Calculated properties

Formula & Symmetry & System & Functional & Remark & Result & lab value \\
\hline
Mg2SiO4 & Fddd & - & DFT (r2SCAN) & without LO-TO splitting & ω_max(Γ) 988 cm^-1 & Mg2SiO4 (spinel, Fd-3m): highest zone-centre phonon = 837 cm⁻¹ (powder, micro-Raman) \\
GaRuTi & Imma, no. 74 & at the lattice parameters of ScRuGa & DFT (r2SCAN) & - & average nearest-neighbor distance 2.622 Å; average Ti-site bond length (16 nearest neighbors) 3.081 Å & - \\
NiHf2 & I4/mcm, no. 140 & - & hybrid DFT (HSE06) & - & near-Fermi-level density of states (DOS, window half-width ≈ 0.2 eV) 0.421 states/eV per atom & - \\
Nb5CN4 & P-6m2, no. 187 & - & DFT (r2SCAN) & - & intrinsic resistivity at 300 K 22.8 uOhm cm & - \\
La3Te2S & P-3m1, no. 164 & under 2 GPa & DFT (r2SCAN) & - & phonon-limited basal-plane resistivity at 300 K 44.58 uOhm cm; phonon-limited resistivity along the c axis at 300 K 34.19 uOhm cm; λ 0.430; electronic mean free path ℓ at 300 K 4.739 nm & - \\
dimercury dichloride (HgCl) & I4/mmm, no. 139 & - & HSE06+D3 & - & theoretical band gap 3.70 eV & band gap = 3.5 eV \\
FeCsF6 & R-3m, no. 166 & - & DFT (PBEsol) & - & c44 2.79 GPa; largest single-site spin moment (m_max) 2.240 μB; isotropic Poisson ratio (VRH) 0.324; polycrystalline longitudinal sound velocity 2.360 km/s; transverse sound velocity vt of the polycrystalline aggregate 1.203 km/s; θD from elastic constants 155.0 K & - \\
NbTiSrBaO6 & F-43m, no. 216 & - & hybrid DFT (HSE06) & - & theoretical band gap 0.00 eV & - \\
Ti2TaSb & P4/mmm & - & PET-OMAD-S (machine-learned potential) & - & formation energy -0.32 eV atom⁻¹ & - \\
Fe3N2 & I4/mmm, no. 139 & - & DFT (PBEsol) & not the ground state & average volume per atom 8.8 A^3/atom & - \\
AgBaSi & P6_3/mmc, no. 194 & at the lattice parameters of BaCuSi & AM05 & - & near-Fermi-level density of states (DOS, window half-width ≈ 0.2 eV) 0.589 states/eV per atom & - \\
Ga3N2P & P31m & - & hybrid DFT (HSE06) & - & theoretical lowest direct bandgap 1.121 eV & - \\
PbZr3O8 & C222, no. 21 & - & DFT (r2SCAN) & - & avg. distance from Zr to its 6 NNs 2.105 Å & - \\
Cd5Hg3S5Se3 & P3m1, no. 156 & - & DFT (PBEsol) & - & min. optical phonon freq. at Γ (imag. as negative) 14.98 cm^-1 & - \\
ZnGa2In & R-3m, no. 166 & - & DFT (r2SCAN) & - & near-Fermi-level density of states (DOS, window half-width ≈ 0.2 eV) 0.342 states/eV per atom; Fermi-surface average of vF 13.89 10⁵ m/s; direction-averaged Drude plasma frequency 10.17 eV; basal-plane Drude plasma energy ħω_p 10.75 eV; Drude ħω_p (c-axis component) 8.893 eV; ρ0λ averaged over transport directions 7.498 10⁻¹⁶ Ω m² & - \\
Zn2AsI & I-42d, no. 122 & - & DFT (r2SCAN) & - & theoretical band gap 1.80 eV & - \\